* cinnabar (HgS) in P3221, -2.25% biaxial strain in the (10-10) plane: r2SCAN+D3(BJ) hole effective mass mh* harmonically averaged over directions 0.826 m_0
* Na6CTe in R-3m: PBEsol ΔHf 0.2 eV per atom
* lead hafnium tin oxide Pb2HfSnO6 in P4mm: r2SCAN electron band mass 0.35 m_0
* intermetallic RuRh4Al5 in P4/m: PBEsol ΔHf -1.0 eV per atom
* intermetallic NbW2Re in P4mm: PET-OMat-S (machine-learned potential) lowest optical-branch frequency at the BZ center (negative for an imaginary mode) 121.1 cm-1
* spinel Co2SiO4, +3% biaxial strain in the (001) plane: AM05+U DOS spin polarization near EF -99.99 %, largest local spin magnetic moment μ_spin 2.697 Bohr magnetons [experimental value: unstrained Co2SiO4 (olivine, Pnma): ordered moment 3.37 μB (single crystal, for Co, 2.5 K, Co2 site (x,1/4,z), total moment, single-crystal neutron diffraction)]
* yttrium phosphide YP in Fm-3m, on the lattice of YAs: MACE-MPA-0 (machine-learned potential) (remark: without LO-TO splitting) top zone-centre optical mode 183 cm-1
* D022 TiAl3 in I4/mmm, at 4.5 GPa: PET-OMAD-S (machine-learned potential) volume per atom 15 A^3/atom
* manganese nickel gallium nitride Mn2NiGaN in P4/mmm: PBE net magnetization 0.7 μ_B/atom
* SiO2 in P6222, +0.75% uniaxial strain along [1-100]: PBEsol total energy per atom referenced to zero strain 0.297 meV/atom, uniaxial stress (tension positive) 0.948 GPa
* Li4AlGa3O8 in P1, +2.4% biaxial strain in the (001) plane: r2SCAN total energy per atom referenced to zero strain 6.336 meV/atom, mean biaxial stress (tension positive) 4.318 GPa
* neodymium yttrium lutetium oxide NdYLu2O6 in R32: PBEsol ρ 8.225 g/cc, mean nearest-neighbor separation 2.169 Å, a-axis lattice constant 5.809 Å, c-axis lattice parameter 14.07 Å, average distance from the Nd site to its 3 nearest neighbors 2.239 Å
* C in Cmcm: CHGNet 0.3.0 (machine-learned potential) volume per atom 6 A^3/atom [experimental value: C (Fd-3m): volume 5.67 Å³/atom (313 K, diffraction)]
* intermetallic Fe3Pt6Ni2Ag in C2/m: PBE minimum distance from Ni to its nearest neighbors 2.662 Å, maximum distance from Ni to its first-shell neighbors 2.798 Å
* pyrochlore Lu2Hf2O7 in Fd-3m: r2SCAN ΔHf -3.8 eV per atom
* rock-salt ThN in Fm-3m: PBEsol elastic stiffness constant C44 74.97 GPa, isotropic Poisson ratio (VRH) 0.291, polycrystalline longitudinal elastic wave velocity vl 5.124 km s⁻¹, transverse sound velocity vt of the polycrystalline aggregate 2.780 km s⁻¹, Debye temperature from elastic constants 360.2 K [experimental value: Debye temperature 284 K (calorimetric)]